## uvarovite (Ca3Cr2Si3O12)
PBE+U results
volume: 11.2 Å³/atom
measured: volume = 10.79 Å³/atom (diffraction)

## tetragonal sodium tetrathioantimonate
OFR2 results
volume: 22.4 Å³/atom
measured: volume = 23.39 Å³/atom (diffraction)

## chalcopyrite copper gallium selenide
HSEsol results
volume: 21.4 Å³/atom
measured: volume = 21.76 Å³/atom (293 K, diffraction)

## beta-palladium monohydride
OFR2 results
volume: 8.5 Å³/atom
measured: volume = 8.12 Å³/atom (diffraction)

## rhombohedral bismuth(III) telluride [R-3m, no. 166]
PET-MAD (a learned potential that was trained on r2SCAN), at its own relaxed structure and not DFT's results
volume: 36.2 Å³/atom
measured: volume = 33.95 Å³/atom (diffraction)

## 3R-silver indium oxide
PBE0 results
volume: 14.8 Å³/atom
measured: volume = 14.63 Å³/atom (diffraction)

## half-Heusler ZrCoSb
DFT-r2SCAN results
volume: 18.6 Å³/atom

## Fe3Al2Si3O12 garnet
AM05 results
volume: 9.5 Å³/atom
measured: volume = 9.57 Å³/atom (293 K, diffraction)

## orthorhombic iridium monosilicide
vdW-DF2 results
volume: 15.9 Å³/atom
measured: volume = 13.99 Å³/atom (diffraction)

## Li2ZnGe [F-43m, no. 216]
DFT-r2SCAN results
volume: 14.2 Å³/atom
measured: volume = 14.28 Å³/atom (diffraction)

## Ba3Sr2Ti5O15 [C2/m, no. 12]
r2SCAN+D4 results
volume: 12.3 Å³/atom

## CuP2 [P21/c]
DFT-r2SCAN results
volume: 16.0 Å³/atom
measured: volume = 16.14 Å³/atom (diffraction)